First-principles data

DFT-r2SCAN gives BaB<sub>2</sub>O<sub>4</sub> (C2/c) a volume of 14.1 Å³ per atom. As measured, BaB2O4 (R3c) has a volume of 13.72 Å³/atom (298 K, diffraction).
Boltzmann equation in PET-MAD, on a structure that the potential relaxed and DFT didn't predicts that Cs<sub>2</sub>CaSnO<sub>4</sub> (Pnma) (temperature: 300) has a share of the lattice thermal conductivity that is tunnelling between modes at 300 K by the Boltzmann equation in a learned potential of 36 %, a share of the heat-carrying phonons' scattering that is by four-phonon collisions at 300 K by the Boltzmann equation in a learned potential of 15 % and a free path beyond which half of the heat is carried at 300 K by the Boltzmann equation in a learned potential of 2.2 nm.